PdSc in Pm$\bar{3}$m, #221
functional: r²SCANh
cell parameter a: 3.291 Å
experimental value: a = 3.283 Å (experimental lattice constant quoted from earlier work)